Mg5Rh2 (P63/mmc): calculated and measured properties

Volume
- calculated, GGA-PBEsol: 17.94 Å³/atom
- calculated, revTPSS: 18.08 Å³/atom
- calculated, r²SCAN: 18.09 Å³/atom
- experiment: 18.09 Å³/atom (diffraction)